DFT (PBEsol) gives HfSn3O8 [#12] (+2.4% equibiaxial strain in (001)) a longest distance from Hf to its first shell of neighbours of 2.090 Å and a strain normal to the (001) plane of -3.093 %. DFT (PBE) predicts that ordered PbS0.5Se0.5Te [#12] (constrained to the Sn2SSeTe2 lattice) has a mean distance to the nearest neighbour of 2.837 Å and a mean distance from the Pb site to its 6 nearest neighbours of 2.995 Å. PET-OMat-S (machine-learned potential) predicts that Ag3CuIn8 [#21] (remark: doubtful: it relaxed to a cell whose proportions differ from the given one's by over 8%; without LO-TO splitting) has a highest zone-center phonon of 151 cm⁻¹. DFT (r2SCAN) predicts that YScAlN3 [#44] (+1.2% equibiaxial strain in (001)) has a lattice constant a of 3.189 Å, a lattice constant b of 4.715 Å, a lattice constant c of 9.450 Å, a density of 4.741 g/cm³, a mean distance to the nearest neighbour of 2.169 Å and a shortest distance from Sc to its first shell of neighbours of 2.164 Å. r2SCAN+rVV10 gives a two-dimensional crystal of MoSSe (remark: doubtful) a density of states within about 0.2 eV of the Fermi level of 0.423 states/eV per atom. DFT (r2SCAN) predicts that a two-dimensional crystal of InS (uniaxial strain εxx = +2.4%, x ∥ shortest lattice vector) (remark: doubtful) has a hole mass (harmonic mean over directions) of 3.203 m_e. DFT (r2SCAN) predicts that SnSi5 [P21/m] (-2% biaxial strain in the (001) plane) (remark: doubtful: the gap is so narrow that the bands may be crossed or inverted) has a computed smallest direct gap of 0.155 eV. PBE0 gives WSSe [#164] (P-3m1 ordering, 0% unlike pairs) (remark: doubtful: it includes the strain energy of another functional's geometry) an energy relative to the P-6m2 order of -0.199 meV/atom. rev-vdW-DF2 predicts that hcp Ta has a density of states within about 0.2 eV of the Fermi level of 1.258 states/eV per atom and a mean Fermi velocity of 5.067 10⁵ m/s. DFT (PBEsol) gives monoclinic NaN3 (at 4.5 GPa) a lowest optical phonon at the zone centre (negative if imaginary) of 174.0 cm⁻¹, a mean electronic relative permittivity of 2.637 and a long-wavelength refractive index (mean over directions) of 1.624. In experiments on NaN3 (R-3m) at ambient pressure, the electronic permittivity is 2.2 and the refractive index is 1.38 (in the basal plane). DFT (PBE) predicts that CdMg3O4 [P3m1] has a computed band gap of 1.21 eV. DFT (PBE) gives ordered Al1.5Ga0.5O3 [#8] ((010) in-plane biaxial strain of +4.5%, no out-of-plane cell relaxation) a computed band gap of 2.92 eV. In the lab, Al1.5Ga0.5O3 (alloy, R-3c) shows a band gap of 7.88 eV (film, XPS energy-loss onset). DFT (PBEsol) gives phenacite-type Ge3N4 (+1.5% equibiaxial strain in (0001)) a volume of 12.8 Å³ per atom. DFT (PBEsol) gives Bi4Ti3O12 [C2/m] (+1.6% biaxial strain in the (001) plane) a computed smallest direct gap of 2.393 eV. DFT (PBEsol) predicts that Ru2CoNiSi8 [#8] (uniaxially strained by -2% along [010]) has a density of states within about 0.4 eV of the Fermi level of 0.280 states/eV per atom, an energy relative to the unstrained cell of 2.416 meV/atom and a uniaxial stress, positive in tension of -2.723 GPa. optB88-vdW predicts that SrPbNb2O6 [#123] (+3% equibiaxial strain in (001)) has a density of states within about 0.2 eV of the Fermi level of 0.336 states/eV per atom, an energy relative to the unstrained cell of 25.48 meV/atom and a mean in-plane stress, positive in tension of 9.462 GPa.